crystal; space group; system; functional; volume [Å³ per atom]; observed
YCu4Al8; I4/mmm; +3% [110] uniaxial strain; PET-OMAD-S (machine-learned potential); 15.1; -
Heusler LiPd2Ge; -; -; DFT-PBE; 14.1; -
cubic perovskite lanthanum cobaltite; -; -; DFT-PBEsol; 10.8; volume 11.15 Å³/atom (diffraction)
rock-salt ScN; Fm-3m; at 10 GPa; PET-OMAD-S (machine-learned potential); 10.6; ScN (Fm-3m) at ambient pressure: volume 10.94 Å³/atom (diffraction)